Calculations on HoMnIn4 intermetallic (Pmma, #51) with DFT-PBE yield a formation energy of -0.09 eV/atom.

Calculations on cubic perovskite SrFeO3 (Pm-3m) with PET-OMat-S (machine-learned potential) yield a volume of 11.9 Å³/atom.

With DFT (LDA), we obtain for barium tin arsenide (Ba3Sn2As4) (P21/c, #14) (+2.4% uniaxial strain along [001]) a volume of 31.8 Å³/atom. In the lab, unstrained Ba3Sn2As4 (P21/c) shows a volume of 32.65 Å³/atom (diffraction).

Calculations on a 2D sheet of CuC2N2Te2 with DFT (LDA) yield a formation energy of 0.55 eV/atom.

With DFT-r2SCAN, we obtain for sodium tantalum niobium oxide (Na2TaNbO6) (R3, #146) (-1.5% biaxial strain in the (0001) plane) a calculated band gap of 3.40 eV.

With DFT-PBE, we obtain for TaNbCN (P-6m2, #187) (+2% biaxial strain in the (0001) plane, other dimensions held) a density of states within about 0.2 eV of the Fermi level of 0.514 states/eV per atom.

Calculations on 19H-carborundum (+3% uniaxial strain along [0001]) with GFN1-xTB (tight binding) yield an electron effective mass of 0.62 m_e. In experiments on unstrained SiC (phase not stated), the electron mass is 0.6 m_e.

With DFT-PBE, we obtain for lead copper sulfide (PbCuS2) (P4/mmm, #123) a density of states within about 0.2 eV of the Fermi level of 0.605 states/eV per atom and a mean Fermi velocity of 4.774 10⁵ m/s.